DFT results

[PET-OMat-S (machine-learned potential)] Fe4Co4SiGe3 (Cm): shear modulus (VRH average) = 56.47 GPa, Hill Young's modulus EH = 151.1 GPa, maximum zone-centre vibrational frequency of the computational cell = 365.1 cm⁻¹, ΔE vs. Pm order = -1.729 meV atom⁻¹, Poisson's ratio (Voigt–Reuss–Hill average) = 0.338, polycrystalline P-wave velocity = 5.250 km s⁻¹
[PET-OMat-S (machine-learned potential)] tetragonal Cs2MoF5 (P4/mmm): shear modulus (VRH average) = 9.96 GPa, Hill Young's modulus EH = 25.53 GPa, Poisson's ratio (Voigt–Reuss–Hill average) = 0.282, polycrystalline P-wave velocity = 2.919 km s⁻¹, transverse acoustic velocity vT in polycrystalline form = 1.609 km s⁻¹, Debye temperature from elastic constants = 183.4 K
[PET-OMAD-S (machine-learned potential)] monoclinic Sc2Pd4ZnIn (C2/m), C2/m order: shear modulus (VRH average) = 29.42 GPa, Hill Young's modulus EH = 81.96 GPa, maximum zone-centre vibrational frequency of the computational cell = 236.0 cm⁻¹, ΔE vs. R-3m order = -0.787 meV atom⁻¹, Poisson's ratio (Voigt–Reuss–Hill average) = 0.393, polycrystalline P-wave velocity = 4.329 km s⁻¹
[PET-OMat-S (machine-learned potential)] Hf3ZrIn2C2 (P-6m2): shear modulus (VRH average) = 80.80 GPa, Hill Young's modulus EH = 198.3 GPa, maximum zone-centre vibrational frequency of the computational cell = 588.0 cm⁻¹, ΔE vs. P3m1 order = 0.203 meV atom⁻¹, Poisson's ratio (Voigt–Reuss–Hill average) = 0.227, polycrystalline P-wave velocity = 4.743 km s⁻¹
[SevenNet-0 (machine-learned potential)] orthorhombic YAl (Cmcm): shear modulus (VRH average) = 19.40 GPa, Hill Young's modulus EH = 52.42 GPa, Poisson's ratio (Voigt–Reuss–Hill average) = 0.351, polycrystalline P-wave velocity = 4.610 km s⁻¹, transverse acoustic velocity vT in polycrystalline form = 2.207 km s⁻¹, Debye temperature from elastic constants = 255.6 K
[MACE-MPA-0 (machine-learned potential)] Li4CdN2 (C2/m): shear modulus (VRH average) = 37.25 GPa, Hill Young's modulus EH = 93.18 GPa, second-order elastic constant C11 = 108.0 GPa, second-order elastic constant C12 = 27.62 GPa, second-order elastic constant C13 = 26.44 GPa, second-order elastic constant C33 = 204.6 GPa
[r2SCAN+D3(BJ)] rhombohedral zirconium(IV) selenide (ZrSe2) (R-3m): shear modulus (VRH average) = 16.86 GPa, Hill Young's modulus EH = 43.24 GPa, second-order elastic constant C11 = 115.0 GPa, second-order elastic constant C12 = 24.39 GPa, second-order elastic constant C13 = 9.42 GPa
[PBEsol] L21 TiFe2Si: shear modulus (VRH average) = 157.4 GPa, Hill Young's modulus EH = 390.6 GPa, second-order elastic constant C11 = 473.0 GPa, second-order elastic constant C12 = 140.0 GPa, second-order elastic constant C44 = 151.7 GPa
[PBEsol+D3] trigonal CsLiGeF6 (P312): shear modulus (VRH average) = 12.97 GPa, Hill Young's modulus EH = 34.52 GPa, second-order elastic constant C11 = 51.51 GPa, second-order elastic constant C12 = 25.01 GPa, second-order elastic constant C13 = 23.40 GPa
[MACE-MPA-0 (machine-learned potential)] Nb3Pd4Si4 (Immm): shear modulus (VRH average) = 66.39 GPa, Hill Young's modulus EH = 177.4 GPa, Poisson's ratio (Voigt–Reuss–Hill average) = 0.336, polycrystalline P-wave velocity = 5.728 km s⁻¹, transverse acoustic velocity vT in polycrystalline form = 2.847 km s⁻¹, Debye temperature from elastic constants = 385.2 K
[SevenNet-0 (machine-learned potential)] cubic titanium nickel stannide (TiNiSn) (F-43m), on the lattice of ZrNiSn: shear modulus (VRH average) = 22.66 GPa, Hill Young's modulus EH = 61.59 GPa, second-order elastic constant C11 = 105.0 GPa, second-order elastic constant C12 = 56.68 GPa, second-order elastic constant C44 = 21.71 GPa, Poisson's ratio (Voigt–Reuss–Hill average) = 0.359 [lab value: unstrained TiNiSn (half-Heusler, F-43m): shear modulus = 67.5 GPa (isotropic polycrystal, printed as c44, RUS), Young's modulus = 171.6 GPa (polycrystal, RUS), Poisson's ratio = 0.271 (polycrystal, RUS)]
[PET-OMat-S (machine-learned potential)] hexagonal BaAuSn (P63/mmc): shear modulus (VRH average) = 14.20 GPa, Hill Young's modulus EH = 38.01 GPa, Poisson's ratio (Voigt–Reuss–Hill average) = 0.338, polycrystalline P-wave velocity = 2.765 km s⁻¹, transverse acoustic velocity vT in polycrystalline form = 1.368 km s⁻¹, Debye temperature from elastic constants = 142.5 K
[PET-OMat-S (machine-learned potential)] tetragonal CrCoFe6 (I4/mmm): shear modulus (VRH average) = 81.11 GPa, Hill Young's modulus EH = 204.3 GPa, Poisson's ratio (Voigt–Reuss–Hill average) = 0.260, polycrystalline P-wave velocity = 5.566 km s⁻¹, transverse acoustic velocity vT in polycrystalline form = 3.172 km s⁻¹, Debye temperature from elastic constants = 465.2 K
[PBEsol] fluorite-type SnO2 (Fm-3m): shear modulus (VRH average) = 63.06 GPa, Hill Young's modulus EH = 171.9 GPa, second-order elastic constant C11 = 507.5 GPa, second-order elastic constant C12 = 59.17 GPa, second-order elastic constant C44 = 16.67 GPa, Poisson's ratio (Voigt–Reuss–Hill average) = 0.363 [lab value: SnO2 (P42/mnm): shear modulus = 101.7 GPa, Young's modulus = 263 GPa (298 K), Poisson's ratio = 0.29 (298 K)]
[Stillinger-Weber (force field)] monoclinic Cd2ZnS3 (Cc): shear modulus (VRH average) = 35.40 GPa, Hill Young's modulus EH = 90.08 GPa, Poisson's ratio (Voigt–Reuss–Hill average) = 0.272, polycrystalline P-wave velocity = 4.937 km s⁻¹, transverse acoustic velocity vT in polycrystalline form = 2.762 km s⁻¹, Debye temperature from elastic constants = 321.7 K
[r2SCAN] tetragonal Hg2SiTe4 (I-42m): shear modulus (VRH average) = 12.80 GPa, Hill Young's modulus EH = 32.93 GPa, second-order elastic constant C11 = 40.05 GPa, second-order elastic constant C12 = 13.84 GPa, second-order elastic constant C13 = 22.38 GPa
[PET-MAD-S 1.6 (machine-learned potential)] tetragonal gallium(III) antimonide (GaSb) (I-4m2): shear modulus (VRH average) = 29.00 GPa, Hill Young's modulus EH = 74.70 GPa, energy difference ΔE with respect to the wurtzite phase = 288.2 meV atom⁻¹, Poisson's ratio (Voigt–Reuss–Hill average) = 0.288, polycrystalline P-wave velocity = 3.790 km s⁻¹, transverse acoustic velocity vT in polycrystalline form = 2.068 km s⁻¹ [lab value: GaSb (F-43m): shear modulus = 34 GPa (polycrystal, 298 K), Poisson's ratio = 0.248 (isotropic average of measured elastic constants), longitudinal speed of sound = 4.26 km/s (298 K), transverse speed of sound = 2.52 km/s; GaSb (cubic, F-43m): Young's modulus = 76 GPa (298 K)]
[r2SCAN] tetragonal SnSi4 (I41/amd), on the lattice of GeSi4: shear modulus (VRH average) = 55.06 GPa, Hill Young's modulus EH = 143.6 GPa, second-order elastic constant C11 = 205.1 GPa, second-order elastic constant C12 = 67.24 GPa, second-order elastic constant C13 = 95.11 GPa
[PBEsol] tetragonal SrAgTeF (P4/nmm): shear modulus (VRH average) = 23.28 GPa, Hill Young's modulus EH = 60.99 GPa, second-order elastic constant C11 = 97.86 GPa, second-order elastic constant C12 = 33.06 GPa, second-order elastic constant C13 = 42.47 GPa
[SOGGA] trigonal Cd5HgSe4Te2 (P3m1): shear modulus (VRH average) = 13.49 GPa, Hill Young's modulus EH = 37.04 GPa, second-order elastic constant C11 = 67.60 GPa, second-order elastic constant C12 = 42.55 GPa, second-order elastic constant C13 = 35.41 GPa, second-order elastic constant C33 = 76.77 GPa
[r2SCAN] orthorhombic lanthanum gallium oxide (LaGaO3) (Imma): shear modulus (VRH average) = 65.16 GPa, Hill Young's modulus EH = 175.1 GPa, Poisson's ratio (Voigt–Reuss–Hill average) = 0.344, polycrystalline P-wave velocity = 6.149 km s⁻¹, transverse acoustic velocity vT in polycrystalline form = 3.002 km s⁻¹
[r2SCAN+rVV10] trigonal Sn2PtSe6 (P-3m1), on the lattice of Sn2PtS6: shear modulus (VRH average) = 32.57 GPa, Hill Young's modulus EH = 85.98 GPa, second-order elastic constant C11 = 185.3 GPa, second-order elastic constant C12 = 71.17 GPa, second-order elastic constant C13 = 51.38 GPa, second-order elastic constant C33 = 77.00 GPa
[MACE-MPA-0 (machine-learned potential)] tetragonal Pd2AgGe (P4/mmm): shear modulus (VRH average) = 28.69 GPa, Hill Young's modulus EH = 79.88 GPa, second-order elastic constant C11 = 165.3 GPa, second-order elastic constant C12 = 81.34 GPa, second-order elastic constant C13 = 120.4 GPa, second-order elastic constant C33 = 140.4 GPa
[PET-OMat-S (machine-learned potential)] hexagonal PrPtPdGa (P63mc): shear modulus (VRH average) = 32.67 GPa, Hill Young's modulus EH = 87.98 GPa, second-order elastic constant C11 = 162.0 GPa, second-order elastic constant C12 = 93.59 GPa, second-order elastic constant C13 = 65.85 GPa, second-order elastic constant C33 = 112.1 GPa